Calculated properties

SevenNet-l3i5 (machine-learned potential) predicts that TaWTi2Si4 in Pmm2 has a volume of 15.2 Å³/atom.
DFT-r2SCAN gives LiTaIrGa in F-43m a volume of 14.3 Å³/atom.
DFT-PBEsol predicts that NaCd2AlS4 in I-42m has a volume of 23.6 Å³/atom.
LAK predicts that BaLaZn2Si2 in P-3m1, no. 164 has a volume of 25.4 Å³/atom.
rVV10 gives TeAsBr in P6_3mc, no. 186 a volume of 29.7 Å³/atom.
DFT-PBEsol gives CsRbH4N2 in Pm, no. 6 (biaxial ε_∥ = +3%, (001) plane) a volume of 16.6 Å³/atom.
mBEEF predicts that Ca2LaCu in P4mm has a volume of 33.0 Å³/atom.
DFT-PBEsol predicts that CaC2N2Se2 in C2/c (+3.6% uniaxial strain along [010]) has a volume of 18.3 Å³/atom.
DFT-r2SCAN gives Fe4Al3 in I4/mmm, no. 139 (uniaxial strain ε = +4.5% along [001]) a volume of 12.9 Å³/atom.
Experimentally, SrV2O6 (Pnma) has a volume of 12.49 Å³/atom (diffraction). CHGNet 0.3.0+D3(BJ) (machine-learned potential) predicts that SrV2O6 in C2/m has a volume of 13.2 Å³/atom.
MACE-MPA-0 (machine-learned potential) gives Mg2PtGaO6 in R3, no. 146 a volume of 10.6 Å³/atom.
revTPSS gives Ti2Ir3Ga in P4/mmm, no. 123 a volume of 14.4 Å³/atom.